DFT results

r²SCAN gives ScMg2Sn [P4/mmm, no. 123] a stiffness coefficient c11 of 114 GPa, a stiffness coefficient c12 of 49.5 GPa, a stiffness coefficient c13 of 27.9 GPa, a stiffness coefficient c33 of 112 GPa, a stiffness coefficient c44 of 53.0 GPa and a stiffness coefficient c66 of 55.2 GPa.

Experiment gives CsAgSe4 (P212121) a volume of 30.79 Å³/atom (diffraction). r²SCAN+rVV10 predicts that CsAgSe4 [P212121, no. 19] has a volume of 30.0 A^3/atom.

r²SCAN gives PdPt3Si2 [Pmc21, no. 26] a Re εr at 633 nm wavelength of 1.3 and an imaginary permittivity ε″ at 633 nm of 26.

r²SCAN predicts that Zr4PdCu3 [Cm, no. 8] has an occupation n_4d per Zr atom of 3.1, an occupied Zr 4d band centre relative to EF of -1.91 eV, an occupation n_4d per Pd atom of 9.1, an occupied Pd 4d band centre relative to EF of -4.22 eV, an occupation n_3d per Cu atom of 9.6 and an occupied Cu 3d band centre relative to EF of -3.52 eV.

r²SCAN predicts that W2PdPt3 [Pmm2, no. 25] has an ε2 at 0.5 eV excluding the intraband (Drude) term of 30, an ε2 at 0.75 eV excluding the intraband (Drude) term of 27, an ε2 at 1 eV excluding the intraband (Drude) term of 29, an ε2 at 1.25 eV excluding the intraband (Drude) term of 34, an ε2 at 1.5 eV excluding the intraband (Drude) term of 32 and an ε2 at 2 eV excluding the intraband (Drude) term of 26.

r²SCAN+rVV10 predicts that YAgBi2S5 [Cmc21, no. 36] has a mdh* of 1.5 m0, an effective density of states in the valence band at 300 K of 4.5e+19 cm^-3 and a VB1–VB2 splitting of 0.24 eV.

r²SCAN+U predicts that Zn2MnWO6 [P21/c, no. 14] has a formation energy from the elements of -1.94 eV atom⁻¹.

r²SCAN predicts that Pd8Ga2B [C2/m, no. 12] has an avg. Im ε_inter for λ from 800 to 2500 nm of 39.

HSE gives Sr3Sb5 [P-1, no. 2] a calculated electronic band gap Eg with SOC included of 0.00 eV.

r²SCAN+rVV10 gives SmTbNBr3 [C2/m] a volume of 26.1 A^3/atom.

r²SCAN gives KCuMnSe3 [P21/m] a N(EF) of 0.39 per eV per atom.

r²SCAN+rVV10 gives Y2As [Pnma] an Y–As nearest-neighbor distance of 2.86 Å.

r²SCAN shifted to the HSE06 gap gives CaBePF [P4/nmm, no. 129] a RI at 589 nm (polarization ⊥ c) of 2.77 and a refractive index n in the crystallographic c direction at λ = 589 nm of 2.45.

r²SCAN gives ScTi4Fe5 [P4/mmm, no. 123] an avg. Im ε_inter for λ from 800 to 2500 nm of 13.

HSE gives K2AgAl3F12 [R-3m, no. 166] a calculated E_gap of 5.70 eV.

r²SCAN gives Pd2CuSn4 [R-3m, no. 166] a N(EF) with SOC of 0.38 per eV per atom.